DFT results

Compound; Space group; Case; Theory; Cell volume per atom [Å³ per atom]; lab value
NbP2; #71; -; WC; 15.9; -
ScTeBr; #12; -; DFT-LDA; 32.2; -
GaInBSb3; #44; -; DFT-LDA; 25.7; -
Zr2Ta3Sc; #189; -; r²SCAN; 20.5; -
YV2Ga2; I4/mmm; -; GGA-PBEsol; 17.0; -
SnAlSr; #187; -; PET-OMat-S (machine-learned potential); 29.9; -
ZnN6; P21/c; -; HSE06+D3(BJ); 13.9; -
Cr4TaTi; #216; (110) plane strained biaxially by -2%; MACE-MPA-0 (machine-learned potential); 13.5; -
Na3LuBrCl5; P1; -; GGA-PBEsol; 26.5; -
CdPb2I6; #162; at 3 gigapascals; r2SCAN+D3(BJ); 35.9; -
GaSH; #187; -; PET-OMat-S (machine-learned potential); 12.4; -
CuAu-ordered AlCuSe2; #115; -; r2SCAN+rVV10; 21.3; AlCuSe2 (I-42d): volume = 21.54 Å³/atom (diffraction)